Task: estimate the LDA result for ordered ScOBr<sub>0.5</sub>I<sub>0.5</sub> (P4mm, No. 99).
Answer: average volume per atom 18.3 A^3/atom

Q: What does PET-OMAD-S (machine-learned potential) give for Hg<sub>4</sub>Zn<sub>3</sub>Se<sub>2</sub>Te<sub>5</sub> (R3m, No. 160) (biaxial ε<sub>∥</sub> = +1.6%, (11-20) plane)?
A: The average volume per atom is 30.6 A^3/atom.

Task: estimate the optPBE-vdW result for lead(II) selenide (P6<sub>3</sub>mc, No. 186).
Answer: average volume per atom 34.1 A^3/atom
Measurements on PbSe (Fm-3m) find a volume of 28.71 Å³/atom (diffraction).

Task: estimate the r²SCAN+D3(BJ) result for ordered W<sub>0.25</sub>Mo<sub>0.75</sub>Se<sub>2</sub> (P-6m2, No. 187).
Answer: average volume per atom 20.5 A^3/atom

Q: What does MACE-MPA-0 (machine-learned potential) give for Hf<sub>8</sub>Rh<sub>2</sub>AgAu (I4/mmm, No. 139)?
A: The average volume per atom is 19.6 A^3/atom.

Q: What does r2SCAN give for MnNi<sub>2</sub>Al<sub>3</sub> (P4/mmm, No. 123) (remark: doubtful)?
A: The average volume per atom is 12.4 A^3/atom.

Task: estimate the WC result for cesium azide (P4/mmm, No. 123).
Answer: average volume per atom 22.2 A^3/atom

Q: What does LDA give for CdI2-type hafnium ditelluride (at a pressure of 1 GPa)?
A: The average volume per atom is 26.9 A^3/atom.

Q: What does HSE06 give for Li<sub>5</sub>Ni (P-62m, No. 189)?
A: The average volume per atom is 15.6 A^3/atom.

Task: estimate the optB86b-vdW result for MoAs (P-6m2) (-3% uniaxial strain along [0001]).
Answer: average volume per atom 16.1 A^3/atom

Q: What does LDA give for ordered Sn<sub>0.5</sub>Ge<sub>0.5</sub> (Cmc2<sub>1</sub>, No. 36)?
A: The average volume per atom is 26.4 A^3/atom.

Task: estimate the PBEsol result for Ga<sub>2</sub>AlPAs<sub>2</sub> (P3m1, No. 156) (biaxial ε<sub>∥</sub> = -0.75%, (0001) plane).
Answer: average volume per atom 21.6 A^3/atom